DFT results

Experiment gives BiSBr (Pnma) a smallest direct gap of 2.03 eV (film, photothermal deflection spectroscopy).
Task: estimate the LDA result for demicheleite-(Br) (BiSBr) (+3.6% [010] uniaxial strain, lateral dimensions fixed).
Answer: calculated min. direct gap 1.711 eV

Q: What does PET-OMAD-S (machine-learned potential) give for CsW2N6 [Fd-3m] (remark: without LO-TO splitting)?
A: The highest Γ-point phonon frequency is 899 cm^-1.

Q: What does PBE+D3(BJ) give for ordered W0.5Mo0.5S1.5Se0.5 [P3m1] (-1.5% biaxial strain in (0001), no Poisson relaxation)?
A: The E_strained − E_unstrained is 7.264 meV per atom and the average in-plane stress (tensile positive) is -4.466 GPa.

In the lab, unstrained BaFBr (P4/nmm) shows an optical gap of 7.6 eV (excitation spectrum threshold).
Q: What does PBE give for matlockite-type BaFBr (+2.4% [110] uniaxial strain, lateral dimensions fixed)?
A: The calculated band gap is 4.86 eV.

Task: estimate the GW (G0W0 from PBE) result for ZrSi2GeO8 [P-1].
Answer: calculated band gap 4.63 eV

Q: What does GFN1-xTB (tight binding) give for Ge-III (+1.5% [110] uniaxial strain)?
A: The E_strained − E_unstrained is 1.409 meV per atom and the uniaxial stress (+ tensile, − compressive) is 1.347 GPa.

Task: estimate the rigid-ion Morse (force field) result for Mg2TiGeO6 [R3] (-1.6% [0001] uniaxial strain).
Answer: cell volume per atom 10.1 Å3/atom

Task: estimate the MACE-MPA-0 (machine-learned potential) result for tantalum tungsten molybdenum nitride (TaW2MoN4) [P-3m1] ((0001) in-plane biaxial strain of -0.8%).
Answer: cell volume per atom 10.1 Å3/atom